First-principles data

## MnB2 in P6/mmm, +0.8% biaxial strain in the (0001) plane
PBEsol results
lattice constant a: 3.012 Å
c lattice constant: 2.867 Å
D_calc: 5.645 g/cc
average nearest-neighbour interatomic distance: 1.910 Å
d_min(Mn–first shell): 2.254 Å
first-shell Mn bond distance (max.): 2.254 Å
observed: unstrained MnB2 (P6/mmm): a = 3.009, c = 3.039 Å, density = 5.37 g/cm³ (X-ray density)

## hexagonal GaInLa in P6̄m2, hexagonal, +1.5% biaxial strain in the (10-10) plane
PET-OMat-S (machine-learned potential) results
ΔE vs. the undeformed cell: 3.699 meV per atom
mean in-plane normal stress in the tension-positive convention: 1.432 GPa

## hexagonal SbI₃ (antimony triiodide) in P6₃, hexagonal, -1.2% uniaxial strain along [11-20]
LDA results
remark: doubtful
atomic volume: 38.1 Å³/atom
observed: unstrained SbI3 (R-3): volume = 42.20 Å³/atom (diffraction)

## tetragonal Cs₂I₆Pd in I4/mmm, tetragonal, -1% biaxial strain in the (001) plane
MACE-MPA-0 (machine-learned potential) results
remark: without LO-TO splitting
highest-frequency Γ mode without LO–TO splitting: 197 cm⁻¹

## Na6SbBi in P-6m2
LDA results
formation energy: -0.44 eV per atom

## spinel zinc indate
PBEsol results
remark: doubtful: it includes the strain energy of another functional's geometry
formation energy: -1.56 eV per atom

## CsBr2Cl in P4/mmm
RPBE results
remark: doubtful: it includes the strain energy of another functional's geometry
formation energy: -1.01 eV per atom

## SnZnGe2N4 in Cm
PBEsol results
computed band gap: 0.18 eV

## tetragonal Li₂Se₂V in P4̄m2, tetragonal
r2SCAN results
magnetic moment per atom: 0.60 μ_B/atom

## AlSb in F-43m, -1.5% biaxial strain in the (001) plane
SevenNet-0 (machine-learned potential) results
ΔE vs. the undeformed cell: 2.738 meV per atom
mean in-plane normal stress in the tension-positive convention: -0.981 GPa

## CaF2-type cobalt disilicide
LDA results
lattice constant a: 5.274 Å
D_calc: 5.212 g/cc
average nearest-neighbour interatomic distance: 2.284 Å
d_min(Co–first shell): 2.284 Å
first-shell Co bond distance (max.): 2.284 Å
observed: a = 5.365 Å (300 K), density = 4.9 g/cm³ (300 K)

## monoclinic HgMnSSe in Cm, monoclinic, +4.5% biaxial strain in the (001) plane, other dimensions held
LDA results
magnetic moment per atom: 0.00 μ_B/atom

## orthorhombic CuFeO₄P in Pnma, orthorhombic
PBE+U results
magnetic moment per atom: 0.57 μ_B/atom

## orthorhombic CoRu₃ in Imm2, orthorhombic, +3% uniaxial strain along [010]
PBEsol results
first-shell Co bond distance (max.): 2.638 Å
average lateral strain: -0.789 %

## ZrGeSi2O8 in Cmm2
rigid-ion Morse (force field) results
atomic volume: 9.7 Å³/atom

## tetragonal O₆Sn₂TiZr in P4/mmm, tetragonal
HSE06 results
computed minimum vertical band gap: 2.187 eV